Simulation summary

We ran Stillinger-Weber (force field) on CdHgS₂ [#8] and found that its volume is 25.0 Å³ per atom.

When BiNaS₂ [#166] is calculated with HSE06, the calculated minimum vertical band gap is 2.290 eV. Experiment gives BiNaS2 (alloy, Fm-3m) a band gap of 1.4 eV (nanostructure, optical absorption).

When FeLaGe [#109] is calculated with PBEsol (remark: not the ground state), the ΔEf is -0.36 eV atom⁻¹.

When layered NbLiO₂ (uniaxial [112̄0] strain of +2%) is calculated with r2SCAN, the a-axis lattice constant is 2.906 Å, the length of lattice vector c is 10.39 Å, the mass density is 5.690 g/cm3, the ⟨dNN⟩ is 2.098 Å, the shortest O–neighbor distance in the first coordination shell is 2.089 Å and the longest O bond length in the first coordination shell is 2.150 Å. In experiments on unstrained NbLiO2 (hexagonal, P63/mmc), a = 2.906, c = 10.447 Å (X-ray powder diffraction).

When Ba2ScAsS6 [Fm-3m] is calculated with r2SCAN, the ΔEf is -1.42 eV atom⁻¹.

We ran HSE06 on ZnCuGe [#216] (keeping the AuZnGe lattice) and found that its lowest zone-centre optic mode frequency (negative when imaginary) is 84.46 cm^-1.

We ran PBEsol on Li₅PS [#123] and found that its ΔEf is -0.95 eV atom⁻¹.

When Ni₅SiAs [#123] (uniaxial [001] strain of -1%) is calculated with r2SCAN, the lowest zone-centre optic mode frequency (negative when imaginary) is 149.3 cm^-1.

When GaHgBr₄ [#2] (4.5 GPa) is calculated with rVV10, the calculated VBM–CBM gap is 2.03 eV.

When B4N2PAs [R3m] (+2.4% uniaxial strain along [11-20], other dimensions held) is calculated with PBEsol, the D(E) averaged from about 0.2 eV below to about 0.2 eV above EF is 0.033 states/eV per atom, the strain energy per atom is 5.246 meV per atom and the stress along the uniaxial loading direction (positive for tension) is 7.587 GPa.

When Au₂AsPO₈ [#5] (uniaxial [010] strain of +1.2%) is calculated with r2SCAN, the lowest zone-centre optic mode frequency (negative when imaginary) is 90.66 cm^-1, the direction-averaged optical dielectric constant is 3.921 and the direction-averaged n(0) is 1.980.

We ran HSE06 on BiZr₂ [#139] (remark: without LO-TO splitting) and found that its highest Γ-point phonon frequency is 264 cm^-1.

When Sr₂Ca₂Mg₂P₂BiSb [#8] is calculated with HSE06, the ΔEf is -1.08 eV atom⁻¹.

We ran r2SCAN on Ga₄CN₂O [#121] (keeping the Al₄CN₂O lattice) and found that its static εr is 9.9.

We ran LC-ωPBE on Ca2Ge [Fm-3m] (-0.75% biaxial strain in the (001) plane) and found that its calculated minimum vertical band gap is 5.035 eV.

We ran SCAN on Al₃AgTi₂ [#10] and found that its calculated VBM–CBM gap is 0.00 eV.

We ran N12-SX on CMo₂ [#164] and found that its calculated VBM–CBM gap is 0.00 eV. Measurements on CMo2 (phase not stated) find a band gap of 0 eV (a metal, no gap).

We ran PBEsol on KSrBiBr6 [P312] and found that its elastic stiffness constant C33 is 9.84 GPa, its elastic stiffness constant C44 is 4.43 GPa, its Hill-averaged Poisson ratio is 0.339, its polycrystalline longitudinal sound velocity is 2.038 km/s, its aggregate shear-wave velocity VS is 1.005 km/s and its θD from the mean sound velocity is 99.41 K.

When InTi [#123] is calculated with PBEsol, the elastic stiffness constant C13 is 81.41 GPa, the elastic stiffness constant C33 is 159.7 GPa, the elastic stiffness constant C44 is 90.61 GPa, the Hill-averaged Poisson ratio is 0.258, the polycrystalline longitudinal sound velocity is 5.137 km/s and the aggregate shear-wave velocity VS is 2.934 km/s.

We ran PBEsol on Zn₃Mg₂Te₅ [#119] (uniaxial [110] strain of +1.5%) and found that its strain energy per atom is 0.651 meV per atom and its stress along the uniaxial loading direction (positive for tension) is 0.473 GPa.

When AgKSe [#129] (+3.6% [001]/[110] shear strain) is calculated with HSE06, the calculated minimum vertical band gap is 1.365 eV, the strain energy per atom is 1.406 meV per atom and the σ_shear is 0.472 GPa.

When InCdCaNaBr₆ [#146] is calculated with r2SCAN+rVV10, the ΔEf is -1.65 eV atom⁻¹.

When Al₄TeS₃ [#8] is calculated with r2SCAN+D3(BJ), the ΔEf is -0.85 eV atom⁻¹.

When Nb₈TiHf [#65] (ε_biax = +1.5% in the (010) plane) is calculated with r2SCAN, the D(E) averaged from about 0.2 eV below to about 0.2 eV above EF is 1.474 states/eV per atom.

When Ga₂In₂S₃Se [#156] is calculated with r2SCAN+D3(BJ), the harmonic mean of the directional hole effective masses is 0.512 m0.

When Cu₂AuLa₃ [#123] is calculated with vdW-DF2, the volume is 27.9 Å³ per atom.

We ran PET-OMAD-S (machine-learned potential) on SnAu₃Cu₂ [#12] and found that its ΔEf is -0.02 eV atom⁻¹.

When Hf₂YB₆ [#191] is calculated with PBEsol, the elastic stiffness constant C33 is 432.9 GPa, the elastic stiffness constant C44 is 241.0 GPa, the Hill-averaged Poisson ratio is 0.131, the polycrystalline longitudinal sound velocity is 7.664 km/s, the aggregate shear-wave velocity VS is 4.993 km/s and the θD from the mean sound velocity is 747.7 K.

We ran PBEsol+SOC on ilmenite-type MnSnO3 [R-3] (remark: not the ground state; doubtful: the gap is so narrow that the bands may be crossed or inverted) and found that its calculated VBM–CBM gap is 0.04 eV.

When RhIr₂V [#123] (ε_biax = +2% in the (110) plane) is calculated with HSE06, the calculated VBM–CBM gap is 0.00 eV.

When Ga₃Pd₂ [#164] is calculated with MACE-MPA-0 (machine-learned potential), the volume is 16.7 Å³ per atom.

We ran PBEsol+DMFT on Fe2RuIn3 [P4/mmm] and found that its largest paramagnetic-state d-shell local moment at long times is 1.747 μB, its largest instantaneous d-electron local moment is 2.264 μB and its quasiparticle mass enhancement is 3.827.